DFT (PBE) run on HfZrCrN3 [P3m1] finished: D(E) averaged from about 0.4 eV below to about 0.4 eV above E_F = 0.303 states/eV per atom, largest local spin magnetic moment μ_spin = 1.850 Bohr magnetons
DFT (PBEsol) run on AlInPSb [R3m], +1.2% (0001) biaxial strain finished: total energy per atom referenced to zero strain = 2.526 meV atom⁻¹, mean biaxial stress (tension positive) = 1.271 GPa
DFT (PBE) run on ordered Hf0.5Zr0.5N [Pmmn] finished: mean atomic volume = 11.9 Å³/atom
DFT (PBEsol) run on HfAl intermetallic [P-6m2] finished: mean atomic volume = 19.1 Å³/atom
HSE06@PBE run on Al6As3PSb2 [Cm], under 4 GPa finished: calculated E_gap = 1.27 eV
DFT (PBEsol) run on yttrium gallium nitride (YGaN2) [Pmc21] finished: ρ_calc = 5.455 g/cm3, mean nearest-neighbor separation = 2.018 Å, a = 3.500 Å, unit-cell parameter b = 6.282 Å, unit cell dimension c = 5.167 Å, average Y-site bond length (4 nearest neighbors) = 2.251 Å
DFT-LDA run on NbS3Se3Sn2 [P3m1] finished: mean atomic volume = 21.6 Å³/atom
PBE0@PBE run on ordered Sn0.25Ge0.75S [Pm] finished: calculated lowest direct bandgap = 2.322 eV; vs measured: Sn0.25Ge0.75S (Pnma): smallest direct gap = 1.43 eV (nanostructure, diffuse reflectance)
r²SCAN+SOC run on HfTi2W3N6 [P3m1] finished: D(E) averaged from about 0.4 eV below to about 0.4 eV above E_F = 0.358 states/eV per atom
r²SCAN+rVV10 run on α-OPb finished: mean atomic volume = 19.8 Å³/atom; vs measured: volume = 19.63 Å³/atom (78 K, diffraction)
WC run on antiperovskite InLa3O finished: D(E) averaged from about 0.2 eV below to about 0.2 eV above E_F = 0.620 states/eV per atom
BLYP+D3 run on rutile GeO2 [P42/mnm], at 8 GPa finished: electron effective mass m* = 0.19 m₀
DFT (PBEsol) run on cubic HfO3Sr [Pm-3m] finished: ΔE (vs. Pnma phase) = 38.47 meV atom⁻¹
PBE+U run on double perovskite CoLu2MnO6 finished: largest local spin magnetic moment μ_spin = 3.230 Bohr magnetons
PBE+D3(BJ) run on Hf2SSe3 [P3m1] finished: formation energy from the elements = -1.43 eV per atom
DFT (PBEsol) run on O2PbSTi [Pmm2] finished: electron effective mass m* = 0.17 m₀
DFT (PBEsol) run on RuNiAl2 [P4/mmm], +1% biaxial strain in the (110) plane finished: a = 2.977 Å, unit cell dimension c = 5.733 Å, ρ_calc = 6.985 g/cm3, mean nearest-neighbor separation = 2.532 Å, min. Ni–1NN distance = 2.531 Å, longest Ni–X distance (X = first-shell neighbor) = 2.977 Å
DFT-LDA run on 2H-Si0.5Ge0.5 finished: min. optical phonon freq. at Γ (imag. as negative) = 72.48 cm⁻¹
DFT (PBEsol) run on Ag2HgI4 [I-4], +2.4% biaxial strain in the (001) plane finished: total energy per atom referenced to zero strain = 2.166 meV atom⁻¹, mean biaxial stress (tension positive) = 0.393 GPa
r2SCAN meta-GGA run on B3PAs2 [Imm2], +2.4% biaxial strain in the (100) plane finished: mean atomic volume = 13.5 Å³/atom
PET-OMat-S (machine-learned potential) run on In2CS [R3m], +1% biaxial strain in the (0001) plane finished: total energy per atom referenced to zero strain = 2.036 meV atom⁻¹, mean biaxial stress (tension positive) = 1.484 GPa
MACE-MPA-0 (machine-learned potential) run on ordered Cd0.8Hg0.2S [I-4] finished: min. optical phonon freq. at Γ (imag. as negative) = 41.20 cm⁻¹
PBE+U run on LaCrTeO6 [P-31c] finished: mean atomic volume = 13.8 Å³/atom
DFT-LDA run on cadmium nickel oxide (CdNi3O4) [Pm-3m], +1% uniaxial strain parallel to [111] (remark: doubtful) finished: magnetic moment per atom = 0.00 Bohr magnetons per atom
GFN1-xTB (tight binding) run on PtS2, sheet finished: average in-plane Young's modulus Y_2D = 50.76 N/m
DFT (PBEsol) run on ordered Mg0.5Zn0.5Se [R3m] finished: electron effective mass m* = 0.13 m₀
PET-OMat-S+D3(BJ) (machine-learned potential) run on cubic BaTiO3 [Pm-3m] finished: min. optical phonon freq. at Γ (imag. as negative) = -218.9 cm⁻¹
HSE06@PBE run on lead magnesium selenide (PbMg4Se5) [Imm2] finished: calculated E_gap = 2.05 eV
PET-OMat-S (machine-learned potential) run on titanium tantalum nitride (TiTaN) [Cmmm] finished: K_0 = 238 GPa
PBEsol+D3(BJ) run on AgF2H [R-3m] finished: mean atomic volume = 13.6 Å³/atom
DFT (PBEsol) run on cadmium lead sulfide (CdPbS2) [Pmmn], using the MgPbS2 cell parameters finished: mean nearest-neighbor separation = 2.689 Å, average Cd-site bond length (6 nearest neighbors) = 2.709 Å
PET-MAD-S 1.6 (machine-learned potential) run on hexagonal-diamond Ge [P63/mmc], at 4.5 GPa finished: mean atomic volume = 21.6 Å³/atom; vs measured: Ge (Fd-3m) at ambient pressure: volume = 22.64 Å³/atom (298 K, diffraction)